Simulation summary

SevenNet-l3i5 (machine-learned potential) run on B-alpha CsSnI3, ε_[001] = -1%, uniaxial finished: cell volume per atom = 49.4 Å^3/atom; vs experiment: unstrained CsSnI3 (Pnma): volume 43.59 Å³/atom (300 K, diffraction)
rev-vdW-DF2 run on WMo3Te8 in Pmm2, #25, ε_[001] = +1%, uniaxial finished: cell volume per atom = 25.5 Å^3/atom
GFN1-xTB (tight binding) run on In2PAs in R3m, #160 finished: cell volume per atom = 27.3 Å^3/atom
PBE run on ZnGaAl in P4mm finished: cell volume per atom = 17.9 Å^3/atom